{"formula": "FeMoCo16", "sg": "C2/m", "xc": "r2SCAN", "average volume per atom [Å^3/atom]": 11}
{"formula": "Ag2CaCl4", "sg": "C2/m", "xc": "GFN1-xTB (tight binding)", "remark": "doubtful: it relaxed to a cell whose proportions differ from the given one's by over 8%", "average volume per atom [Å^3/atom]": 23}
{"formula": "CsAgO2", "sg": "Cmcm", "xc": "r2SCAN", "average volume per atom [Å^3/atom]": 24}
{"formula": "TiGe", "sg": "P6_3/mmc", "xc": "PBEsol", "average volume per atom [Å^3/atom]": 21}
{"formula": "Al3B3N3SbP2", "sg": "P31m", "case": "+0.75% equibiaxial strain in (0001)", "xc": "PBEsol", "average volume per atom [Å^3/atom]": 12}
{"formula": "CaYB2O6", "sg": "R-3", "xc": "r2SCAN", "average volume per atom [Å^3/atom]": 12}
{"formula": "kesterite CZTSe", "case": "under uniaxial strain of -2% in the [100] direction", "measured": "unstrained Cu2ZnSnSe4 (I-42m): volume = 22.93 Å³/atom (diffraction)", "xc": "PET-OMat-S (machine-learned potential)", "average volume per atom [Å^3/atom]": 24}
{"formula": "SbAs3Se2Te4", "sg": "Pm", "xc": "HSE06+D3", "average volume per atom [Å^3/atom]": 27}
{"formula": "strontium hexafluoroaurate", "sg": "P-4m2", "xc": "r2SCAN+D3(BJ)", "average volume per atom [Å^3/atom]": 16}
{"formula": "ZnInPTe", "sg": "R3m", "xc": "optPBE-vdW", "average volume per atom [Å^3/atom]": 28}
{"formula": "Ta2IrNi8", "sg": "C2/m", "case": "+1.5% equibiaxial strain in (001)", "xc": "r2SCAN", "average volume per atom [Å^3/atom]": 12}
{"formula": "SrZnF4", "sg": "Cmcm", "measured": "SrZnF4 (I41/a): volume = 14.42 Å³/atom (diffraction)", "xc": "PET-MAD-S 1.6 (machine-learned potential)", "average volume per atom [Å^3/atom]": 14}